Computed values

Na3Li3Sb2 (P3m1)
functional: HSE06@PBE
calculated smallest direct gap: 1.524 eV

CdZnS2 (P3m1)
functional: GW (G0W0@PBE)
calculated smallest direct gap: 2.421 eV

GeSiO4 (C2221)
functional: PBEsol
calculated smallest direct gap: 4.152 eV

hexagonal antiperovskite Ba3NBi
functional: HSE06
calculated smallest direct gap: 1.240 eV

Ga3AlO6 (R3), (0001) in-plane biaxial strain of +3%
functional: HSE06@PBE
calculated smallest direct gap: 4.027 eV
experiment: Al0.5Ga1.5O3 (alloy, monoclinic beta, C2/m): band gap 5.15 eV (film, XPS energy loss onset)

KNaMgF4 (I4mm)
functional: mBJ
calculated smallest direct gap: 10.81 eV

paraelectric LiNbO3 (R-3c)
functional: vdW-DF-cx
calculated smallest direct gap: 2.577 eV
experiment: LiNbO3 (R3c): smallest direct gap 3.8 eV (single crystal, optical absorption)

GeSi15 (Amm2)
functional: revTPSS
calculated smallest direct gap: 0.643 eV

Au2TeO3 (Pma2), in the unit cell of Ag2TeO3
functional: rev-vdW-DF2
calculated smallest direct gap: 0.587 eV

In2AlSb3 (P3m1), uniaxial [11-20] strain of +2%
functional: PBE0
calculated smallest direct gap: 1.620 eV

Cs2Ge2Cl3Br3 (Cm), at 0.5 GPa
functional: PBEsol
calculated smallest direct gap: 0.590 eV

W4S7Te (Cm), uniaxial [100] strain of -0.8%
functional: PBE+D3(BJ)
calculated smallest direct gap: 1.458 eV

BaCaF4 (R-3m), (11-20) in-plane biaxial strain of +0.75%
functional: HSE06@PBE
calculated smallest direct gap: 8.811 eV

SiO2 (P6222), +2% biaxial strain in the (0001) plane, other dimensions held
functional: PBE+D3(BJ)
calculated smallest direct gap: 5.767 eV
experiment: unstrained SiO2 (P42/mnm): optical gap 8.75 eV (single crystal, 290 K, optical absorption threshold)

Mo2SeS3 (P3m1), (0001) in-plane biaxial strain of -0.8%
functional: rev-vdW-DF2
calculated smallest direct gap: 1.377 eV

zinc sulphate (F-43m), at 4.5 GPa
functional: HSE06@PBE
calculated smallest direct gap: 6.702 eV